## CdI₂, free-standing 2D crystal, biaxially strained in plane by +0.75%
PBEsol results
EA: 3.86 eV

## HfO2 in Pca21
r²SCAN results
computed Eg^dir: 5.180 eV
measured: HfO2 (monoclinic, P21/c): smallest direct gap 5.61 eV (powder, 300 K, diffuse reflectance)

## Sr₃CrO₅ in I4/mcm
PBE+U results
ΔEf: -2.81 eV/atom

## Mo2Se3Te in P3m1, -0.5% uniaxial strain along [11-20]
PBE+D3(BJ) results
atomic volume: 20.7 A^3/atom

## KLaHf2O6 in Fm-3m, at 9 GPa
PBE results
atomic volume: 13.4 A^3/atom

## ScCu₂InO₄ in C2/m, uniaxial [001] strain of +2%
PBEsol results
remark: without LO-TO splitting
highest phonon wavenumber at q = 0 (without LO–TO splitting): 674 cm^-1

## TaNi₃ in I4/mmm, in the TaPd₃ lattice
PBEsol results
magnetic moment per atom: 0.00 μB per atom

## NiWO4 in P2/c, -0.75% biaxial strain in the (001) plane
r²SCAN results
electron effective mass m*: 0.98 m_e